Formula, Symmetry, System, measured, Method, Remark, Result
cadmium iodide, -, "Ag_Cd in a sheet, 1/16 substitution", -, hybrid DFT (HSE06), -, calculated largest spacing between adjacent energy levels near the Fermi level 2.723 eV; total spin magnetic moment of the cell 1 Bohr magnetons; highest spin magnetic moment among all atomic sites 0.209 Bohr magnetons
Rb2RhCo2S4, Fmmm, "Ir substituting for Co, 1 in 8", -, TM, -, calculated largest spacing between adjacent energy levels near the Fermi level 0.233 eV; calculated HOMO-LUMO energy gap ΔEHL 0.233 eV
monoclinic InGaAlSb3, "Pm, no. 6", -, -, DFT (r2SCAN), -, calculated largest spacing between adjacent energy levels near the Fermi level 0.502 eV; calculated HOMO-LUMO energy gap ΔEHL 0.502 eV
fergusonite lanthanum niobate, -, "Ru_Nb, 12.5% Ru doping", "undoped LaNbO4 (monoclinic fergusonite, C2/c): band gap = 4.35 eV (powder, UV-vis diffuse reflectance)", DFT (PBEsol), -, calculated largest spacing between adjacent energy levels near the Fermi level 1.309 eV; calculated HOMO-LUMO energy gap ΔEHL 0.169 eV
rhombohedral YBiO3, "R3c, no. 161", "Br_O, 8.33% Br doping", "YBiO3 (defective fluorite-type cubic, Fm-3m): smallest direct gap = 3.6 eV (film, spectroscopic ellipsometry and optical transmission)", hybrid DFT (HSE06), -, calculated largest spacing between adjacent energy levels near the Fermi level 1.907 eV; calculated HOMO-LUMO energy gap ΔEHL 1.208 eV; total spin magnetic moment of the cell 1 Bohr magnetons; highest spin magnetic moment among all atomic sites 0.412 Bohr magnetons
trigonal BaSr2S3, "P-3m1, no. 164", -, -, DD-r2SCANH, -, calculated largest spacing between adjacent energy levels near the Fermi level 4.042 eV; calculated HOMO-LUMO energy gap ΔEHL 4.042 eV
rhombohedral Mg2ScNbO6, "R3, no. 146", "Ru_Nb, 1/4 substitution", -, HSE12s, -, calculated largest spacing between adjacent energy levels near the Fermi level 3.490 eV; calculated HOMO-LUMO energy gap ΔEHL 3.490 eV; total spin magnetic moment of the cell 3 Bohr magnetons; highest spin magnetic moment among all atomic sites 1.971 Bohr magnetons
rhombohedral Cs2K2HgAs2, "R-3m, no. 166", -, -, DD-r2SCANH, -, calculated largest spacing between adjacent energy levels near the Fermi level 1.841 eV; calculated HOMO-LUMO energy gap ΔEHL 1.841 eV
2H-tungsten diselenide, "P63/mmc, no. 194", "Sn_Se, 1/16 substitution", "undoped WSe2 (2H, P63/mmc): band gap = 1.3 eV (time-resolved ARPES)", HSE06+D3(BJ), -, calculated largest spacing between adjacent energy levels near the Fermi level 0.699 eV; calculated HOMO-LUMO energy gap ΔEHL 0.000 eV
trigonal Cs2LiMnH6, "P-3, no. 147", "He_i^0, 30-atom supercell", -, hybrid DFT (HSE06), doubtful, calculated largest spacing between adjacent energy levels near the Fermi level 2.902 eV
trigonal NaLi2LaP2, "P-3m1, no. 164", "Cd_Li, 1/18 substitution", -, DFT (r2SCAN), -, calculated largest spacing between adjacent energy levels near the Fermi level 1.027 eV; calculated HOMO-LUMO energy gap ΔEHL 0.000 eV
orthorhombic HfSnO4, "Pmn21, no. 31", "N_O (next to 2 Hf and 1 Sn), 6.25% N doping", -, HSE06@PBE, -, calculated largest spacing between adjacent energy levels near the Fermi level 2.367 eV; calculated HOMO-LUMO energy gap ΔEHL 2.367 eV; total spin magnetic moment of the cell 1 Bohr magnetons; highest spin magnetic moment among all atomic sites 0.284 Bohr magnetons
monoclinic In6P5As, "C2, no. 5", -, -, DFT (PBEsol), -, calculated largest spacing between adjacent energy levels near the Fermi level 0.401 eV; calculated HOMO-LUMO energy gap ΔEHL 0.401 eV
SrBi2SnO6, R3, "Pb substituting for Sn, 1 in 4", -, DD-r2SCANH, -, calculated largest spacing between adjacent energy levels near the Fermi level 3.662 eV; calculated HOMO-LUMO energy gap ΔEHL 3.662 eV
BaSrTl2I6, R3, -, -, hybrid DFT (HSE06), -, calculated largest spacing between adjacent energy levels near the Fermi level 4.352 eV; calculated HOMO-LUMO energy gap ΔEHL 4.352 eV
BNbO4, F-43m, -, -, optB86b-vdW, -, calculated largest spacing between adjacent energy levels near the Fermi level 4.407 eV; calculated HOMO-LUMO energy gap ΔEHL 4.407 eV